With evGW0@r2SCAN, we obtain for PbSnMgSe<sub>3</sub> [Imm2] a calculated smallest direct gap of 1.351 eV.
When BaTiO3 (tetragonal, P4mm) is measured, the smallest direct gap is 3.13 eV (single crystal, 298 K, from k^2 extrapolation, optical absorption edge). Calculations on orthorhombic BaTiO<sub>3</sub> with PBEsol+U yield a calculated smallest direct gap of 2.975 eV.
Calculations on Li<sub>2</sub>SrSnSe<sub>4</sub> [I-42m] with BLYP yield a calculated smallest direct gap of 1.710 eV.
Calculations on Cu<sub>2</sub>CdGeS<sub>2</sub>Te<sub>2</sub> [Ama2] with HSE06 (remark: doubtful) yield a calculated smallest direct gap of 0.373 eV.
Calculations on SrIn<sub>2</sub>SnO<sub>6</sub> [R-3] with r2SCAN yield a calculated smallest direct gap of 2.944 eV.
Experimentally, unstrained SnSe (orthorhombic (GeS-type, Pnma)) has a smallest direct gap of 1.07 eV (single crystal, 20 K, photoreflectance). Calculations on SnSe [Cmcm] (lattice fixed to that of PbSe) with r2SCAN+rVV10 yield a calculated smallest direct gap of 0.788 eV.
With HSE06+D3, we obtain for C16H12O2 [P21/c] a calculated smallest direct gap of 2.836 eV.
With PBE0, we obtain for Cs2CuAuCl2Br4 [I4/mmm] (-1% uniaxial strain along [100]) a calculated smallest direct gap of 1.893 eV.
With r2SCAN, we obtain for RbUO3Cl [P21/m] (+1% uniaxial strain along [100]) a calculated smallest direct gap of 2.108 eV.
In the lab, SiO2 (P42/mnm) at ambient pressure shows an optical gap of 8.75 eV (single crystal, 290 K, optical absorption threshold). With HSE06, we obtain for SiO<sub>2</sub> [Ama2] (pressure: 8 GPa) a calculated smallest direct gap of 8.245 eV.
With revPBE0, we obtain for Sc<sub>5</sub>AgS<sub>8</sub> [F-43m] a calculated smallest direct gap of 3.204 eV.
With HSEsol, we obtain for ZrMo<sub>2</sub>O<sub>8</sub> [C2/m] a calculated smallest direct gap of 4.392 eV.
In the lab, BN (hexagonal (h-BN), P63/mmc) shows a smallest direct gap of 6.45 eV (film, doped, 300 K, photocurrent excitation spectroscopy). With HSE06@PBE, we obtain for h-BN [P63/mmc] (-1.5% biaxial strain in the (0001) plane) a calculated smallest direct gap of 4.973 eV.
Calculations on Rb<sub>2</sub>SI<sub>4</sub> [I4/mmm] (lattice fixed to that of Rb<sub>2</sub>SBr<sub>4</sub>) with PBEsol yield a calculated smallest direct gap of 1.379 eV.
With HISS, we obtain for SnH<sub>3</sub>BrClF [Pnma] a calculated smallest direct gap of 4.798 eV and a hole mass (harmonic mean over directions) of 2.889 m_e.
With HSE06, we obtain for Sc2GeSe4 [C2/m] a calculated smallest direct gap of 1.653 eV.